Computed values

crystal & symmetry & theory & result & lab value \\
\hline
monoclinic CoSrO3 & No. 15 & DFT-HSE06 & largest absolute integrated magnetization in any Co atomic sphere 0.95 μB & CoSrO3 (cubic perovskite, Pm-3m): ordered moment 2.1 μB (polycrystal, for Co, electrochemical synthesis) \\
monoclinic Mg4Cu11O15 & No. 6 & DFT-HSE06 & largest absolute integrated magnetization in any Cu atomic sphere 0.75 μB; largest absolute integrated magnetization in any O atomic sphere 0.13 μB & - \\
rhombohedral CsPtP2O8 & No. 148 & DFT-HSE06 & largest absolute integrated magnetization in any Pt atomic sphere 0.27 μB & - \\
triclinic FeVP2O8F2 & No. 2 & DFT-HSE06 & largest absolute integrated magnetization in any Fe atomic sphere 4.10 μB & - \\
monoclinic MoTaZn2O6 & No. 11 & DFT-HSE06 & largest absolute integrated magnetization in any Mo atomic sphere 1.70 μB & - \\
monoclinic CoZnSr3O6 & No. 15 & DFT-HSE06 & largest absolute integrated magnetization in any Co atomic sphere 1.03 μB & - \\
triclinic Ru2LaNaO8 & No. 1 & DFT-HSE06 & largest absolute integrated magnetization in any Ru atomic sphere 0.83 μB; largest absolute integrated magnetization in any O atomic sphere 0.23 μB & - \\
tetragonal Cu2Sr3O4Br2 & No. 139 & DFT-HSE06 & largest absolute integrated magnetization in any Cu atomic sphere 0.66 μB & - \\
monoclinic IrHgAg2F8 & No. 10 & DFT-HSE06 & largest absolute integrated magnetization in any Ir atomic sphere 0.53 μB & - \\
rhombohedral FeS2O8 & No. 146 & DFT-HSE06 & largest absolute integrated magnetization in any Fe atomic sphere 4.13 μB; largest absolute integrated magnetization in any O atomic sphere 0.26 μB & - \\
hexagonal NbSeS & No. 186 & DFT-HSE06 & largest absolute integrated magnetization in any Nb atomic sphere 0.51 μB & - \\
monoclinic V2CrKO7 & No. 13 & DFT-HSE06 & largest absolute integrated magnetization in any Cr atomic sphere 2.42 μB & - \\
tetragonal TiFeMgO4 & No. 76 & DFT-HSE06 & largest absolute integrated magnetization in any Fe atomic sphere 3.44 μB & - \\
Fe3NbV2(PO4)6 & R3 & DFT-HSE06 & largest absolute integrated magnetization in any Fe atomic sphere 4.05 μB; largest absolute integrated magnetization in any V atomic sphere 2.27 μB & - \\
monoclinic Cu2Sr2TeO6Br2 & No. 14 & DFT-HSE06 & largest absolute integrated magnetization in any Cu atomic sphere 0.73 μB & - \\
monoclinic Pa8LiS17 & No. 12 & DFT-HSE06 & largest absolute integrated magnetization in any Pa atomic sphere 0.88 μB & - \\
cubic FeAgRb2Cl6 & No. 225 & DFT-HSE06 & largest absolute integrated magnetization in any Fe atomic sphere 4.08 μB & - \\
BaCuSi4O10 & P4/ncc & DFT-HSE06 & largest absolute integrated magnetization in any Cu atomic sphere 0.77 μB & - \\
cubic CeNaFr2I6 & No. 225 & DFT-HSE06 & largest absolute integrated magnetization in any Ce atomic sphere 1.00 μB & - \\
cubic CoHgCs2Cl6 & No. 225 & DFT-HSE06 & largest absolute integrated magnetization in any Co atomic sphere 2.67 μB & - \\
alpha-quartz-type FePO4 & - & DFT-HSE06 & largest absolute integrated magnetization in any Fe atomic sphere 3.90 μB; largest absolute integrated magnetization in any O atomic sphere 0.11 μB & FePO4 (Pnma): ordered moment 4.15 μB (for Fe, at 2 K, by neutron diffraction, on a powder) \\
rhombohedral MnCdTl2Cl6 & No. 148 & DFT-HSE06 & largest absolute integrated magnetization in any Mn atomic sphere 4.47 μB & - \\
Li8MnO6 & R-3 & DFT-HSE06 & largest absolute integrated magnetization in any Mn atomic sphere 2.72 μB & - \\
triclinic VInK2Br6 & No. 2 & DFT-HSE06 & largest absolute integrated magnetization in any V atomic sphere 1.88 μB & - \\